compound & space group & system & theory & remark & result & measured \\
\hline
CaMgAl$_{4}$ & F-43m & - & MACE-MPA-0 (machine-learned potential) & without LO-TO splitting & top optical phonon 280 cm⁻¹ & - \\
SnSiC$_{2}$ & R3m & - & r²SCAN+rVV10 & - & density of states within about 0.2 eV of the Fermi level 0.209 states/eV per atom & - \\
C$_{6}$H$_{5}$FN$_{2}$S$_{2}$ & P2$_{1}$/c & - & r²SCAN+D3(BJ) & - & volume 11.0 Å³ per atom & - \\
hexagonal BN & - & -4.5% biaxial strain in (0001), no Poisson relaxation & r²SCAN+rVV10 & - & energy relative to the unstrained cell 143.4 meV/atom; mean in-plane stress, positive in tension -63.48 GPa & - \\
Hf$_{4}$ZrS$_{9}$Te & P3m1 & (0001) biaxial strain, ε = -1% & r²SCAN+D3(BJ) & - & density of states within about 0.4 eV of the Fermi level 0.161 states/eV per atom; energy relative to the unstrained cell 2.424 meV/atom; mean in-plane stress, positive in tension -1.599 GPa & - \\
Mn$_{2}$HfZr$_{2}$S$_{8}$ & C2/m & - & PBEsol+DMFT & - & largest lasting moment of a d shell in the paramagnet 4.385 μB; largest instantaneous moment of a d shell 4.442 μB & - \\
Hf$_{2}$TiSiO$_{8}$ & P2/m & at 3 GPa & PET-MAD-S 1.6 (machine-learned potential) & - & volume 10.7 Å³ per atom & - \\
C$_{18}$H$_{10}$Cl$_{2}$O$_{2}$S$_{2}$ & P-1 & - & r²SCAN+D3(BJ) & - & volume 11.0 Å³ per atom & volume = 11.20 Å³/atom (130 K, diffraction) \\
Fe$_{5}$RhPt$_{2}$ & P3m1 & - & TM & - & net moment 1.88 μB per atom & - \\
KMnC$_{3}$N$_{3}$ & Fm-3m & - & LDA & - & net moment 0.12 μB per atom & - \\
Ag$_{2}$Mn$_{2}$TiSe$_{6}$ & P-31m & - & PBEsol & - & energy of formation -0.45 eV per atom & - \\
TaFeB$_{2}$ & Pnma & - & PET-OMat-S (machine-learned potential) & - & bulk modulus 276 GPa & - \\